First-principles data

* Ga6InN7 (#166), 6 GPa: BLYP (remark: doubtful) hole effective mass (harmonic mean over directions) 0.599 m_0
* Ta6AuPd (Pm-3): EAM (force field) bulk modulus 177 GPa
* wurtzite InAs, ε_biax = +2.4% in the (11-20) plane: GFN1-xTB (tight binding) volume 29 Å³/atom; vs experimental value: unstrained InAs (F-43m): volume 27.79 Å³/atom (diffraction)
* SnS, sheet: HSE06 CBM depth below vacuum 2.9 eV
* ordered W0.25Mo0.75N (#186): PET-MAD-S 1.6 (machine-learned potential) (remark: without LO-TO splitting) highest optical phonon frequency at Γ 616 1/cm
* half-Heusler YPdBi: PBEsol (remark: doubtful: the gap is so narrow that the bands may be crossed or inverted) calculated direct gap Eg,dir 0.123 eV; vs experimental value: band gap 0.1 eV (4.6 K, scanning tunnelling spectroscopy)
* Ti (#229): LDA (remark: doubtful: the cell is unstable against strain in DFT) C11 113.5 GPa, C12 125.1 GPa, C44 34.05 GPa
* Si2CGe (#115), ε_biax = +2% in the (001) plane: PET-OMat-S (machine-learned potential) volume 16 Å³/atom
* MgAl2O4 (#160), under biaxial strain of -1.5% in the (0001) plane, other dimensions fixed: PBE mean nearest-neighbour (NN) spacing 1.864 angstrom, minimum first-shell coordination distance d_min of O 1.814 angstrom, maximum first-shell O–neighbour separation r_max 2.043 angstrom
* Zn3S2Te (I-4m2), -3% biaxial strain in the (001) plane: SevenNet-0 (machine-learned potential) lowest optical phonon frequency at Γ (imaginary shown as negative) 51.28 1/cm
* GeSiO4 (C2), C2 order with 75% unlike pairs: PBE unit cell dimension a 5.172 angstrom, unit-cell edge length b 8.813 angstrom, length of lattice vector c 8.536 angstrom, density 2.815 g/cc, mean nearest-neighbour (NN) spacing 1.664 angstrom
* MoNbN2 (#150): MACE-MPA-0 (machine-learned potential) lowest optical phonon frequency at Γ (imaginary shown as negative) -143.9 1/cm
* ordered Cd0.5Zn0.5S0.5Se0.5 (#156), constrained to the HgZnSSe lattice: PBEsol lowest optical phonon frequency at Γ (imaginary shown as negative) 46.57 1/cm
* ZnInGaTe4 (#5): r²SCAN volume 32 Å³/atom
* zinc-blende AlAs, 1 GPa: LDA (remark: without LO-TO splitting) highest optical phonon frequency at Γ 365 1/cm; vs experimental value: AlAs (zinc blende, F-43m) at ambient pressure: highest zone-centre phonon 363 cm⁻¹ (Raman)
* Sr2VIrO6 (#12): PBE+U magnetization M 0.0 μB per atom
* MgLa2S4 (#227), 1.5 GPa: PET-OMat-S (machine-learned potential) volume 28 Å³/atom
* AlF3 (#221), ε_biax = -2% in the (001) plane: PBEsol elastic strain energy 11.66 meV/atom, mean in-plane stress (negative in compression) -7.670 GPa
* SrCuOS (#47): PBEsol ΔEf -1.3 eV per atom
* ordered ZrNCl0.5Br0.5 (#25), under biaxial strain of +1.6% in the (001) plane, other dimensions fixed: PBE+D3(BJ) static dielectric constant 19
* MnFeGa (#194): MACE-MPA-0 (machine-learned potential) volume 13 Å³/atom
* NiCdCuAl (#216): r²SCAN electronic DOS in a window of about ±0.2 eV centered on the Fermi energy 0.377 states/eV per atom, mean magnitude of the group velocity on the Fermi surface 8.685 10⁵ m/s
* BaScIr6Si4 (#191), 6 GPa: PBEsol (remark: doubtful) electronic DOS in a window of about ±0.4 eV centered on the Fermi energy 0.330 states/eV per atom
* ordered In0.5Ga0.5N (#166): PBEsol (remark: doubtful) static dielectric constant 50